{"formula": "monoclinic CsAs3F10", "sg": "Cm, #8", "case": "compare: mixture", "xc": "DFT-LDA", "volume V calculated within the local density approximation (LDA) [Å3/atom]": 17.35, "LDA formation energy [eV/atom]": -2.401}
{"formula": "monoclinic Bi3ThO4F5", "sg": "P2_1/m, #11", "case": "compare: mixture", "xc": "DFT-LDA", "volume V calculated within the local density approximation (LDA) [Å3/atom]": 14.47, "LDA formation energy [eV/atom]": -2.730}
{"formula": "cubic ScNi2Ga", "sg": "Fm-3m, #225", "case": "compare: mixture", "measured": "volume = 13.67 Å³/atom (diffraction)", "xc": "DFT-LDA", "volume V calculated within the local density approximation (LDA) [Å3/atom]": 12.76, "LDA formation energy [eV/atom]": -0.629}
{"formula": "rhombohedral SrCa2WO6", "sg": "R3, #146", "case": "compare: mixture", "xc": "DFT-LDA", "volume V calculated within the local density approximation (LDA) [Å3/atom]": 12.96, "LDA formation energy [eV/atom]": -3.147}
{"formula": "trigonal LiOsWO6", "sg": "P321, #150", "case": "compare: mixture", "xc": "DFT-LDA", "volume V calculated within the local density approximation (LDA) [Å3/atom]": 9.93, "LDA formation energy [eV/atom]": -2.024, "highest LDA on-site magnetic moment [Bohr magnetons]": 0.00}
{"formula": "Pd3Sb", "sg": "Fm-3m", "case": "compare: mixture", "xc": "DFT-LDA", "volume V calculated within the local density approximation (LDA) [Å3/atom]": 15.49, "LDA formation energy [eV/atom]": -0.374}
{"formula": "cubic Ti2WAl", "sg": "Fm-3m, #225", "case": "compare: structure", "xc": "DFT-LDA", "volume V calculated within the local density approximation (LDA) [Å3/atom]": 15.17, "LDA formation energy [eV/atom]": -0.257}
{"formula": "orthorhombic LiRhSiO4", "sg": "Imma, #74", "case": "compare: mixture", "xc": "DFT-LDA", "volume V calculated within the local density approximation (LDA) [Å3/atom]": 9.34, "LDA formation energy [eV/atom]": -2.246}
{"formula": "tetragonal MgRh2H6", "sg": "I4/mmm, #139", "case": "compare: mixture", "xc": "DFT-LDA", "volume V calculated within the local density approximation (LDA) [Å3/atom]": 8.17, "LDA formation energy [eV/atom]": -0.237}
{"formula": "monoclinic AgHgAsTe3", "sg": "Cc, #9", "case": "compare: mixture", "xc": "DFT-LDA", "volume V calculated within the local density approximation (LDA) [Å3/atom]": 26.55, "LDA formation energy [eV/atom]": -0.016}
{"formula": "pyrochlore Y2Ti2O7", "case": "compare: structure", "measured": "volume = 11.70 Å³/atom (293 K, diffraction), formation enthalpy = -3874 kJ/mol (298 K)", "xc": "DFT-LDA", "volume V calculated within the local density approximation (LDA) [Å3/atom]": 11.23, "LDA formation energy [eV/atom]": -3.716}
{"formula": "tetragonal KInO2", "sg": "I-42d, #122", "case": "compare: structure", "xc": "DFT-LDA", "volume V calculated within the local density approximation (LDA) [Å3/atom]": 16.76, "LDA formation energy [eV/atom]": -1.750}